formula & symmetry & system & functional & result & expt. \\
\hline
CaV₂O₅ & #59 & - & r2SCAN+U & calculated least direct gap 1.71 eV & - \\
LiCuIn₂S₄ & #82 & - & r2SCAN & density 4.06 g/cm³; energy above competing phases 4 meV/atom; cohesive energy 3.64 eV/atom & - \\
CaAl₂S₄ & #70 & - & r2SCAN & bulk modulus 48 GPa & - \\
Ge₃Se₄ & #12 & - & HSE06 & calculated band gap 0.00 eV & - \\
NaCN₂H & #57 & - & HSE06 & calculated least direct gap 5.65 eV & - \\
Mg₃P₂ & #164 & - & r2SCAN & shear modulus 30 GPa; Young's modulus 79 GPa & - \\
Ba₂YbTaO₆ & #225 & - & r2SCAN & density 8.12 g/cm³; energy above competing phases -91 meV/atom; cohesive energy 6.49 eV/atom & - \\
γ′-TiCo₃ & - & (111) surface plane & r2SCAN & surface energy 2.42 J/m2 & - \\
CaMn₂F₆ & #136 & - & r2SCAN+U & largest atomic moment 4.27 μB; magnetisation 0.00 T; lead of parallel spins over the best other order -11 meV per magnetic atom & - \\
TiSn₂O₆ & #136 & (100) surface plane & r2SCAN & surface energy 1.24 J/m2 & - \\
KAs & #19 & - & HSE06 & calculated least direct gap 1.33 eV; calculated band gap with spin-orbit coupling 1.32 eV & - \\
MnCoCuGe₂ & #156 & - & r2SCAN & net moment 0.00 μB/atom & - \\
Sc₂O₃ & #167 & - & SCAN & calculated least direct gap 4.86 eV & Sc2O3 (Ia-3): band gap = 5.9 eV (single crystal) \\
AgGa(SeO₄)₂ & #12 & (112) surface plane & r2SCAN+rVV10 & surface energy 0.50 J/m2 & - \\
ordered CuIn₀.₅Al₀.₅Se₁.₅S₀.₅ & #1 & (100) surface plane & r2SCAN & surface energy 0.44 J/m2 & - \\
ZrFe4Ge2 & Pnnm & - & r2SCAN & net moment 1.40 μB/atom & - \\
cubic Laves phase LaRh₂ & - & (311) surface plane & r2SCAN & work function 3.20 eV & - \\
BaCaNI & #166 & - & r2SCAN+rVV10 & energy of formation -1.33 eV/atom & - \\
Sc₃Fe₇B₂ & #166 & (10-14) surface plane & r2SCAN & work function 3.63 eV & - \\
Mn2CoAl2B2 & Cmmm & (101) surface & r2SCAN & work function 4.78 eV & - \\
Ba₂CaI₆ & #14 & - & r2SCAN & energy of formation -2.01 eV/atom & - \\
ecandrewsite (ZnTiO₃) & - & - & r2SCAN & shear modulus 63 GPa; Young's modulus 170 GPa & - \\
InV3O8 & P1 & - & r2SCAN+U & energy of formation -2.25 eV/atom & - \\
ordered BeSe₀.₅S₀.₅ & #115 & (112) surface plane & r2SCAN & surface energy 0.60 J/m2 & - \\
AgPF₆ & #225 & - & r2SCAN+rVV10 & volume 16.5 Å³/atom & - \\
Ba₄AsBr₅ & #71 & - & derived from diffusion Monte Carlo on cohesion (with LDA's fixed nodes) and from the RPA on formation and cohesion (on r2SCAN's orbitals) & shortfall of the RPA's cohesive energy 0.23 eV per atom & - \\
Zr₅Ga₂C₃ & #166 & - & r2SCAN & shear strain at the peak stress 10 %; ideal shear strength of the (001) planes along a 6.85 GPa & - \\
BeSnP₂ & #122 & - & r2SCAN & net moment 0.00 μB/atom & - \\
Na₆(PO₄)₂·H₂O & #15 & - & HSE06 & calculated band gap 6.57 eV & - \\
Cs₃SiF₇ & #127 & - & r2SCAN & volume 19.1 Å³/atom & volume = 19.35 Å³/atom (diffraction) \\
In₂S₃ & #44 & - & HSE06 & calculated least direct gap 1.89 eV & In2S3 (β, I41/amd): smallest direct gap = 2.03 eV (300 K, optical) \\
LuGa(BO₃)₂ & #148 & - & r2SCAN & density 6.11 g/cm³; energy above competing phases 4 meV/atom; cohesive energy 6.49 eV/atom & - \\